Computed values

compound	space group	case	functional	remark	result	expt.
SnPTe3	C2/m	-	rev-vdW-DF2	-	energy of formation 0.01 eV/atom	-
Cd3Pr	R-3m	-1% equibiaxial strain in (0001)	LDA	doubtful	density of states within about 0.4 eV of the Fermi level 2.280 states/eV per atom	-
molybdenum diphosphide (MoP2)	C2/m	-	optB88-vdW	-	theoretical band gap 0.00 eV	MoP2 (orthorhombic Cmc21): band gap = 0 eV (metallic, no gap)
PbCrTe3	-	2D sheet	rSCAN	-	work function 4.98 eV	-